Computed values

* C4H5N3O2 in P1, under an applied pressure of 3 GPa: rVV10 (remark: doubtful: it relaxed to a cell whose proportions differ from the given one's by over 8%) cell volume per atom 8 Å3/atom [measured: C4H5N3O2 (P1) at ambient pressure: volume = 9.69 Å³/atom (105 K, diffraction)]
* Ni4Ru3Al in Pmmm, ε_biax = -1.5% in the (001) plane: r²SCAN cell volume per atom 12 Å3/atom
* PdSe2 in Pa-3, uniaxial strain ε = -1% along [010]: MACE-MPA-0 (machine-learned potential) cell volume per atom 20 Å3/atom [measured: unstrained PdSe2 (Pbca): volume = 21.20 Å³/atom (diffraction)]
* TiIr2Ni in I-4m2: GAM cell volume per atom 14 Å3/atom
* ordered Ba0.5Sr0.5In2O4 in P-31m: SevenNet-l3i5 (machine-learned potential) cell volume per atom 18 Å3/atom
* Ag2GaAsSe4 in I-4: HSE06 cell volume per atom 27 Å3/atom
* TiCu6Al5 in Cmmm: HSE06 cell volume per atom 13 Å3/atom
* C4H6O2Se2 in P-1: r2SCAN+D3(BJ) cell volume per atom 11 Å3/atom
* Au7Ni2 in P-31m: EAM (force field) cell volume per atom 16 Å3/atom
* C16H8Br8GaS4Se8 in C2/c, uniaxial strain ε = +0.5% along [001]: r2SCAN+D3(BJ)-ATM cell volume per atom 19 Å3/atom [measured: unstrained C16H8Br8GaS4Se8 (C2/c): volume = 19.03 Å³/atom (293 K, diffraction)]
* Zr5N4 in R-3m, under an applied pressure of 15 GPa: PBEsol cell volume per atom 12 Å3/atom
* MgPd4Ag4 in I4/mmm: PBEsol cell volume per atom 16 Å3/atom
* MnFe4Co4Ni in P4mm, uniaxial strain ε = +3% along [110]: MEAM (force field) cell volume per atom 12 Å3/atom
* cubic NO2 in Im-3: BEEF-vdW cell volume per atom 14 Å3/atom [measured: volume = 12.94 Å³/atom (100 K, diffraction)]
* Sr2Ca2Sb2S in I4/mmm: HSE06 cell volume per atom 33 Å3/atom
* AuAl8 in I4/mmm: PET-MAD-S 1.6 (machine-learned potential) cell volume per atom 16 Å3/atom